Simulation summary

* ZrNi2Sb2 (I4/mmm): DFT (r2SCAN) density 8.247 g/cm³, mean distance to the nearest neighbour 2.614 Å, lattice constant a 3.838 Å, lattice constant c 12.36 Å, mean distance from the Sb site to its 5 nearest neighbours 2.594 Å
* Mg2Cd2S3Se (C2): hybrid DFT (HSE06) theoretical band gap 2.80 eV
* C2HCl5 (Pnma), under uniaxial strain of +2.4% in the [001] direction: r2SCAN+D3(BJ) longest distance from Cl to its first shell of neighbours 1.778 Å
* CoCu6 (R-3): DFT (r2SCAN) bulk modulus 159 GPa
* Sr2Zr3O8 (C2/m), P = 4 GPa: DFT (LDA) mean electron effective mass 1.22 electron masses
* In5B2P5As2 (Imm2): MACE-MPA-0 (machine-learned potential) formation energy 0.03 eV per atom
* U2Zr (P6/mmm): DFT (PBEsol) density of states within about 0.2 eV of the Fermi level 2.042 states/eV per atom, mean Fermi velocity 1.954 10⁵ m/s, shear modulus (Hill average) 83.31 GPa, Young's modulus (Hill average) 203.8 GPa, elastic constant C11 229.8 GPa, elastic constant C12 97.87 GPa
* ordered Cd0.5Zn0.5O (P3m1), under uniaxial strain of +1% in the [1-100] direction: DFT (r2SCAN) energy relative to the unstrained cell 0.310 meV/atom, uniaxial stress, positive in tension 0.754 GPa
* Zn3Se2Te (I-4m2): PBE0-1/3 onset of strong absorption (10 per μm) 4.326 eV, reflectance at 589 nm 17.95 %, refractive index at 589 nm 2.470, extinction coefficient at 589 nm 0.000, refractive index at 193 nm 3.080, extinction coefficient at 193 nm 1.204
* LaY2RhPd2In3 (Amm2): LAK formation energy -0.81 eV per atom
* NpAl3 (Pm-3m): LDA+SOC (remark: not the ground state) density of states within about 0.2 eV of the Fermi level 1.450 states/eV per atom, largest spin moment on one atom 2.864 μB, largest orbital moment on one atom, in size 2.974 μB [measured: ordered moment = 1.3 μB (polycrystal, for Np, neutron diffraction and 237Np Mössbauer spectroscopy)]
* Sr6Ca6SnSi5 (P-6), (0001) biaxial strain, ε = -0.75%: vdW-DF3-opt2 (remark: doubtful: the k-points may have missed a band edge, or a crossing of bands) theoretical smallest direct gap 0.217 eV
* Zr2Ta2NbFe (C2/m): SCAN theoretical band gap 0.00 eV
* NaC9H7O7 (P-1), under uniaxial strain of -1.5% in the [001] direction: DFT (r2SCAN) lattice constant a 7.145 Å, lattice constant c 10.40 Å, density 1.738 g/cm³, mean distance to the nearest neighbour 1.194 Å, shortest distance from O to its first shell of neighbours 0.972 Å [measured: NaC9H7O7 (P-1): a = 7.053, b = 7.124, c = 10.566 Å (single crystal, 296 K, single-crystal X-ray diffraction, on the paper's own axes)]
* Nb8Mo (I4/mmm): DFT (LDA) density of states within about 0.2 eV of the Fermi level 1.315 states/eV per atom
* NaEuAg2Cu2Ge4 (C222): DFT (r2SCAN) bulk modulus 74 GPa
* PtNi2Ge4 (R-3m): DFT (PBEsol) formation energy -0.35 eV per atom
* WMo2TiSe8 (P3m1), +3.6% strain along [11-20], no Poisson relaxation: BEEF-vdW density of states within about 0.4 eV of the Fermi level 0.195 states/eV per atom, energy relative to the unstrained cell 11.49 meV/atom, uniaxial stress, positive in tension 4.474 GPa
* Ti5Co6Cu (Immm), under uniaxial strain of -1.5% in the [001] direction: DFT (PBEsol) volume 12.2 Å³ per atom
* HfTa2Ge2 (P4/mbm), under uniaxial strain of -1% in the [110] direction: DFT (r2SCAN) density of states within about 0.2 eV of the Fermi level 0.221 states/eV per atom, energy relative to the unstrained cell 1.311 meV/atom, uniaxial stress, positive in tension -2.594 GPa
* K3NaAu2As2 (Pm), P = 8 GPa: PET-OMAD-S (machine-learned potential) volume 22.1 Å³ per atom
* LiAgPb2Cl6 (R3): hybrid DFT (HSE06) onset of strong absorption (10 per μm) 4.810 eV, reflectance at 589 nm 12.12 %, refractive index at 589 nm 2.068, extinction coefficient at 589 nm 0.000, refractive index at 193 nm 2.716, extinction coefficient at 193 nm 0.967
* VCrP8 (C2): PET-OMat-S (machine-learned potential) bulk modulus 111 GPa
* Hf5Rh (C2/m): PBEsol+DMFT largest lasting moment of a d shell in the paramagnet 0.051 μB, largest instantaneous moment of a d shell 1.229 μB, mass enhancement of the quasiparticles 1.008
* Ti3Si (Cmcm): DFT (LDA) density of states within about 0.2 eV of the Fermi level 0.757 states/eV per atom
* C4Cl4S3 (P-1), at 3 GPa: PET-OMAD-S+D3(BJ) (machine-learned potential) volume 16.5 Å³ per atom [measured: C4Cl4S3 (P-1) at ambient pressure: volume = 21.18 Å³/atom (180 K, diffraction)]
* In2S3 (R-3c): hybrid DFT (HSE06) theoretical band gap 1.48 eV [measured: In2S3 (beta, tetragonal, I41/amd): band gap = 2.0 eV (single crystal, optical absorption)]
* NbNi2 (Fd-3m): DFT (r2SCAN) density of states within about 0.2 eV of the Fermi level 1.661 states/eV per atom
* Zr5Sb4 (P63/mcm): rSCAN theoretical band gap 0.00 eV
* TaRh (Pmma): DFT (PBEsol) volume 15.5 Å³ per atom
* MnAlSn (P4/nmm): DFT (PBEsol) volume 16.8 Å³ per atom
* Ni2AgAl4 (I4mm): PET-OMat-S (machine-learned potential) volume 14.1 Å³ per atom